First-principles data

Crystal & Symmetry & System & Functional & Remark & Cell volume per atom [A^3/atom] & expt. \\
\hline
LiCd2InSe4 & I-42m & -3% biaxial strain in the (001) plane & DFT-r2SCAN & - & 27 & - \\
HgTe & P63/mmc & at 2 GPa & DFT-r2SCAN & doubtful: it relaxed to a cell whose proportions differ from the given one's by over 8% & 34 & HgTe (F-43m) at ambient pressure: volume = 34.01 Å³/atom (diffraction) \\
bromellite (BeO) & - & -2.4% uniaxial strain along [1-100] & DFT-HSE06 & - & 7 & unstrained BeO (P63mc): volume = 6.90 Å³/atom (diffraction) \\
CH5NO2 & Pc & - & rVV10 & doubtful: two programs disagree under rVV10 & 9 & - \\
TaFe4Zn & F-43m & - & DFT-r2SCAN & - & 13 & - \\
Ru4Si3Ge & R3 & +2.4% uniaxial strain along [1-100] & MACE-MPA-0 (machine-learned potential) & - & 14 & - \\
Au2AlGaSSe3 & P1 & - & DFT-PBEsol & - & 23 & - \\
CuZnS2O8 & C2/m & +2.25% biaxial strain in the (001) plane & DFT-PBEsol & - & 11 & - \\
CuAu-ordered InGaSb2 & P-4m2 & - & DFT-r2SCAN & - & 32 & - \\
Sn7Si2C3 & P3m1 & at 4 GPa & MACE-MPA-0 (machine-learned potential) & doubtful: it relaxed to a cell whose proportions differ from the given one's by over 8% & 20 & - \\
LaPd2Al2 & P4/nmm & +1.5% biaxial strain in the (001) plane & PET-OMAD-S (machine-learned potential) & - & 19 & - \\
C5H4N2O3Se2 & P-1 & - & r2SCAN+D3(BJ) & - & 12 & - \\
C2H4O2SSe & Pc & at 1.5 GPa & HSE06+D3(BJ) & - & 11 & C2H4O2SSe (Pc) at ambient pressure: volume = 11.87 Å³/atom (173 K, diffraction) \\
Hf4AlC2Se & P-6m2 & +1.5% biaxial strain in the (0001) plane & SG4 & - & 16 & - \\
NbPt2 & Fd-3m & - & HSE12 & - & 16 & NbPt2 (Immm): volume = 15.60 Å³/atom (diffraction) \\
Nb4SnC3 & P63/mmc & - & DFT-PBEsol & - & 13 & - \\
FePtPdNi & Pmm2 & -1.2% biaxial strain in the (100) plane & MACE-MPA-0 (machine-learned potential) & - & 14 & - \\
Ti9Al3C2N & P-3m1 & - & MACE-MPA-0 (machine-learned potential) & - & 14 & - \\
SrCoF6 & R-3m & - & DFT-PBEsol & doubtful & 12 & - \\
Co4Au & I4/m & spins ferromagnetic & DFT-PBEsol & - & 12 & - \\
Cs2Rb2HgSb2 & R-3m & - & DFT (LDA) & - & 46 & - \\
Sc4AlC2Pb & P-6m2 & - & r2SCAN-L & - & 18 & - \\
Mn5Si3-type Ti5Si3 & - & - & LAK & - & 16 & volume = 15.57 Å³/atom (diffraction) \\
Ga3Al3N4P2 & P3m1 & - & MACE-MPA-0 (machine-learned potential) & - & 14 & - \\